1. Bi4Si3O12 (I-43d), Hg substituting for Bi, 1 in 8: TASK total spin magnetic moment of the cell 1 μB, max. atomic spin moment m<sub>s</sub> 0.059 μB
2. LaPd<sub>3</sub>RhHg (R3m, rhombohedral): LDA (VWN) calculated bandgap 0.00 eV
3. Pt<sub>2</sub>BiSb (P-6m2, hexagonal), neutral O in an interstitial position (O<sub>i</sub>), 32-atom cell, from the pure elements: hybrid DFT (HSE06) (remark: doubtful: it includes the strain energy of another functional's geometry) defect formation enthalpy ΔH<sub>f</sub> 0.27 eV
4. HfCoNiIn (F-43m, cubic), Pd-on-Ni substitution (Pd<sub>Ni</sub>), 1 in 8: DFT (r2SCAN) electronic density of states near the Fermi level (within about 0.4 eV) 0.309 states/eV per atom, spin polarization near E<sub>F</sub> 17.85 %, total spin magnetic moment of the cell 15.33 μB, max. atomic spin moment m<sub>s</sub> 1.593 μB
5. stannite-type Cu<sub>2</sub>CdSiTe<sub>4</sub>, Se-on-Cu substitution (Se<sub>Cu</sub>), 1 in 8: optPBE-vdW (remark: doubtful: it includes the strain energy of another functional's geometry) substitutional energy 1.60 eV
6. MgRuIrGe (110) surface (F-43m, cubic), 6.4 Å film: WC electronic density of states near the Fermi level (within about 0.2 eV) 0.886 states/eV per atom
7. Mg4Zn3Cd3Se8Te2 (Cm): DFT (PBEsol) average distance between Zn and its 4 nearest neighbours 2.481 angstrom, average distance between Cd and its 4 nearest neighbours 2.645 angstrom
8. NbAu<sub>2</sub> (001) surface (Cmcm, orthorhombic), 9.6 Å film: DFT (r2SCAN) (remark: doubtful: the cells may differ in a second way, such as a distortion that only some of them made, so their differences needn't come from the stated change) vacuum work function 4.84 eV
9. AuSn (100) surface (Pnma, orthorhombic), 4.3 Å film: hybrid DFT (HSE06) electronic density of states near the Fermi level (within about 0.2 eV) 0.394 states/eV per atom
10. BiRhBr<sub>6</sub> (C2, monoclinic), atomically thin sheet, 3 layers: HSE06+D3 calculated bandgap 2.55 eV
11. PdCoGe (P-62m, hexagonal): PBEsol+DMFT (remark: not the ground state) maximum long-time d-shell magnetic moment in the paramagnetic phase 0.870 μB, largest instantaneous d-shell moment m<sub>inst</sub> 1.578 μB
12. UIrSi3 (I4mm): hybrid DFT (HSE06) calculated bandgap 0.00 eV; vs observed: band gap = 0 eV (a metal, no gap)